Compound & Symmetry & System & expt. & Theory & Remark & Result \\
\hline
nickel silicide Ni$_{5}$Si & P-62m, No. 189 & +1.5% uniaxial strain parallel to [11-20] & - & r²SCAN & - & average Poisson strain -0.496 % \\
Fe$_{3}$Co$_{4}$Ni$_{5}$ intermetallic & Pmm2, No. 25 & - & - & EAM (force field) & - & volume 11.2 Å³ per atom \\
copper gallium aluminum telluride CuGa$_{4}$AlTe$_{8}$ & P-42m, No. 111 & -3% uniaxial strain parallel to [001] & - & DFT-LDA & - & computed band gap E$_{g}$ 0.21 eV \\
Ti$_{5}$WRe$_{4}$ intermetallic & P4/mmm, No. 123 & at 4 GPa & - & optB86b-vdW & - & density of electronic states g(E) within roughly 0.2 eV on either side of the Fermi level 0.956 states/eV per atom \\
KAlTe2 & P42/m & - & - & SCAN+rVV10 & - & volume 46.5 Å³ per atom \\
SrRhHgGa$_{2}$ intermetallic & P4/mmm, No. 123 & - & - & r²SCAN & - & density ρ 7.388 g/cc; mean distance to the closest neighbouring atom 2.627 Å; length of lattice vector a 4.757 Å; cell parameter along the c axis 5.270 Å; ⟨d⟩ from the Rh site to its 6 NNs 2.464 Å \\
tantalum nickel telluride TaNiTe$_{5}$ & Cmcm, No. 63 & - & - & rVV10 & - & formation energy from the elements -0.21 eV/atom \\
molybdenum telluride Mo$_{3}$Te$_{4}$ & R-3, No. 148 & +1% uniaxial strain parallel to [0001] & unstrained Mo3Te4 (R-3): volume 24.94 Å³/atom (293 K, diffraction) & r²SCAN+D3(BJ)-ATM & - & volume 25.8 Å³ per atom \\
Be$_{2}$Si$_{2}$P$_{3}$Sb & C2, No. 5 & - & - & HSE & - & effective mass of electrons 0.28 m0 \\
Ga2AlAs3 & I-4m2 & +1.2% biaxial strain in the (001) plane & - & PET-OMat-S (machine-learned potential) & - & volume 24.0 Å³ per atom \\
barium nickel phosphide Ba$_{2}$NiP$_{2}$ & I4/mmm, No. 139 & - & - & GGA-PBEsol & - & spin polarization near the Fermi level -14.39 %; maximum spin magnetic moment on a single atom 0.451 μ_B \\
NiC$_{2}$N$_{2}$SeS & Cm, No. 8 & up-up-down spin configuration & - & DFT-LDA & - & maximum spin magnetic moment on a single atom 1.148 μ_B \\
silver indium sulfide AgInS$_{2}$ & R-3m, No. 166 & at 8 GPa & AgInS2 (R-3m) at ambient pressure: volume 19.76 Å³/atom (diffraction) & r²SCAN & - & volume 18.3 Å³ per atom \\
ruthenium cobalt silicide Ru$_{2}$CoSi & F-43m, No. 216 & - & - & r²SCAN & doubtful: the cell is unstable against strain in DFT & polycrystalline longitudinal sound velocity 5.879 km s⁻¹; v$_{t}$ (polycrystal) 2.672 km s⁻¹; elastic Debye temperature θ$_{D}$ 382.4 K \\
I$_{2}$Br & C2, No. 5 & - & - & GLLB-SC & - & effective mass of electrons 0.84 m0 \\
Fe$_{3}$Co$_{3}$Cu$_{4}$ intermetallic & P3m1, No. 156 & - & - & HSE12s & - & density of electronic states g(E) within roughly 0.2 eV on either side of the Fermi level 0.354 states/eV per atom; spin polarization near the Fermi level -37.78 %; maximum spin magnetic moment on a single atom 3.247 μ_B \\
Mn$_{5}$Al intermetallic & Cmmm, No. 65 & - & - & GGA-PBEsol & - & volume 11.1 Å³ per atom \\
Ti$_{2}$Fe$_{3}$Al intermetallic & P4/mmm, No. 123 & uniaxial [001] strain of +3%, laterally clamped & - & PET-OMat-S (machine-learned potential) & - & strain energy 10.92 meV per atom; applied uniaxial stress (σ > 0 for tension) 8.932 GPa \\
titanium vanadium oxide TiVO$_{4}$ & I-4m2, No. 119 & - & - & AM05 & - & magnetization M 0.16 μ_B/atom \\
CuNiO2 & C2/c & - & CuNiO2 (phase not stated): band gap 2.4 eV (sol-gel film, grain size 115 nm) & GGA-PBEsol & - & computed band gap E$_{g}$ 0.00 eV \\
C$_{4}$HClN$_{2}$S$_{2}$ & P2$_{1}$/c, No. 14 & at 0.5 GPa & - & HSE06+D3(BJ) & - & computed band gap E$_{g}$ 2.37 eV \\
La$_{2}$GaAl$_{2}$Sn intermetallic & P-6m2, No. 187 & - & - & GGA-PBEsol & - & density of electronic states g(E) within roughly 0.2 eV on either side of the Fermi level 0.433 states/eV per atom \\
TiSn$_{2}$SSe$_{5}$ & P3m1, No. 156 & using the HfSn$_{2}$SSe$_{5}$ cell parameters & - & SCAN & - & computed lowest direct band-gap energy E$_{dir}$ 0.656 eV \\
β-tridymite SiO$_{2}$ & - & strained +1.2% in shear between [1-100] and [0001] & SiO2 (amorphous): electron mass 0.5 m_e (film, tunnelling effective mass, thermally grown thin oxide, Fowler-Nordheim tunnelling) & LMBJ & - & effective mass of electrons 0.59 m0 \\